DFT results

According to HSE06+D3(BJ), RaIn2Br6 (space group R3) has a bulk modulus B of 9 GPa.
At the GGA-PBEsol level, TlKS₃ (space group Cmc2₁) ([001], [010] shear strain component = +2.25%) (remark: doubtful) shows a mean clamped-ion dielectric constant of 7.758 and a n∞ (orientational average) of 2.785.
According to PET-OMAD-S+D3(BJ) (machine-learned potential), Sn₄SiS₄Se₆ (space group P3m1) has an enthalpy of formation of -0.4 eV atom⁻¹.
When LaSiAl (I41md) is measured, the plasma energy is 1.49 eV (single crystal, 295 K, infrared reflectivity). At the GGA-PBEsol level, LaSiAl (space group P63/mmc) shows a polarization-averaged intraband plasma energy of 2.433 eV, an intraband plasma energy for polarisation parallel to the basal plane of 2.596 eV, a direction-averaged resistivity scaling figure of merit (ρ0λ) of 41.23 10⁻¹⁶ Ω m², a basal-plane ρλ of 36.83 10⁻¹⁶ Ω m² and a bulk resistivity × MFP, c direction of 54.16 10⁻¹⁶ Ω m².
According to GGA-PBEsol, HfMg₄SiO₈ (space group F4̄3m) (remark: doubtful) has a harmonic average of the effective mass of holes over crystal directions of 2.670 m₀.
At the vdW-DF-cx level, Al₂PtRh (space group Cmmm) shows a density of states N(E) averaged over approximately EF ± 0.2 eV of 0.307 states/eV per atom and a mean magnitude of the group velocity on the Fermi surface of 7.511 10⁵ m/s.
Experiment gives unstrained GeO2 (rutile, P42/mnm) a band gap of 4.68 eV (10 K, optical absorption). According to HSE, alpha-cristobalite germanium dioxide (space group P4₁2₁2) (biaxially strained by +2% in the (110) plane) has a calculated band gap of 5.5 eV.
At the HSE06+D3 level, MgCaAsI (space group R3̄m) shows an average volume per atom of 30 Å³/atom.
Experimentally, unstrained BS (rhombohedral layered r-BS, R-3m) has a band gap of 3.1 eV (powder, 300 K, UV-visible absorption spectroscopy). At the CAM-B3LYP level, boron monosulfide (BS) (space group P3̄m1) (using the BSe cell parameters) shows a calculated band gap of 5.9 eV.
According to r²SCAN, In₃CuSb₂Te₂ (space group P4̄m2) (-1% axial strain in the [100] direction) has an E(ε) − E(0) of 0.621 meV per atom and a tension-positive uniaxial stress of -0.609 GPa.
At the DD-RSH-CAM level, MgY2SnO6 (space group R-3) shows a calculated smallest valence-to-conduction band gap at the same k-point of 7.326 eV.
According to SG4, In₂HgZnF₁₀ (space group P1̄) (remark: doubtful: it includes the strain energy of another functional's geometry) has an enthalpy of formation of -2.1 eV atom⁻¹.
According to HSE, YAl2 (space group P6/mmm) (+1% biaxial strain in the (0001) plane) has an average volume per atom of 21 Å³/atom.
According to LAK, MgZnSSe (space group Pmm2) (+2% biaxial strain in the (001) plane) has an E(ε) − E(0) of 4.684 meV per atom and a mean in-plane normal stress in the tension-positive convention of 1.547 GPa.
According to mTASK, CaZnGeSe4 (space group I-4) has a harmonic average of the effective mass of holes over crystal directions of 1.180 m₀.
At the vdW-DF2 level, AlIn₄Sb₅ (space group I4̄m2) shows a calculated band gap of 0.0 eV.
At the MS2 level, PdHfSc₂ (space group P4/mmm) (remark: doubtful: it includes the strain energy of another functional's geometry) shows an enthalpy of formation of -0.4 eV atom⁻¹.
According to DFT-LDA, SnZnMg (space group P6₃mc) has an average volume per atom of 21 Å³/atom.
According to r²SCAN, Ag₂Ca (space group Imma) (biaxially strained by -3% in the (010) plane) has a d_max from Ag to its first coordination shell of 3.383 Å and an out-of-plane strain normal to (010) of 2.828 %.
At the DSH level, BaSn2Te3 (space group P-3m1) shows a calculated smallest valence-to-conduction band gap at the same k-point of 1.078 eV.
At the PET-OMat-S (machine-learned potential) level, Ni₄ZrTi₂Sb₄ (space group I4̄2m) ([100], [001] shear strain component = +3%) shows an E(ε) − E(0) of 2.835 meV per atom and a shear stress of 1.588 GPa.
As measured, ScLiCs2Cl6 (R-3m) at ambient pressure has a volume of 27.66 Å³/atom (diffraction). At the SCAN+rVV10 level, ScLiCs₂Cl₆ (space group Fm3̄m) (at 1 gigapascals) shows an average volume per atom of 25 Å³/atom.
At the r2SCAN+D3(BJ)-ATM level, HfSrF₆ (space group R3̄m) shows a CBM effective mass of 0.82 m₀.
According to r²SCAN, CdCu₂GeSSe₃ (space group Cm) (at 4 gigapascals) has a calculated smallest valence-to-conduction band gap at the same k-point of 0.477 eV.
According to r²SCAN, FeV₅ (space group P4/mmm) (using the Ta₅Fe cell parameters) (remark: doubtful) has a mean nearest-neighbour distance of 2.790 Å and a mean distance between the V site and its first-shell neighbors of 2.963 Å.
At the PBEsol+D3(BJ) level, Zn₃MgSe₄ (space group Pm) shows a softest optical mode frequency at q = 0 (negative if unstable) of 43.90 cm-1.
According to GGA-PBEsol, MgPb2Sn2Te5 (space group Imm2) has an average volume per atom of 31 Å³/atom.
At the optB86b-vdW level, MnIr7 (space group Fm-3m) (remark: not the ground state) shows an average volume per atom of 14 Å³/atom.
According to r²SCAN, SnCd₃Se₄ (space group I4̄2m) has an average volume per atom of 31 Å³/atom.
At the WC level, SnSi₃ (space group Pmmn) shows a calculated band gap of 0.2 eV.
According to r2SCAN+D3(BJ)-ATM+SOC, AgAuCl4 (space group C2/c) (-1% biaxial strain in the (001) plane) has an E(ε) − E(0) of 0.262 meV per atom and a mean in-plane normal stress in the tension-positive convention of -0.179 GPa.
Experiment gives BeTe (F-43m) a refractive index of 2.65 (at 589 nm). At the G0W0+BSE level, beryllium telluride (BeTe) (space group P4₂/mnm) shows a reflectivity at 589 nm of 22.34 % and a refractive index at 589 nm of 2.792.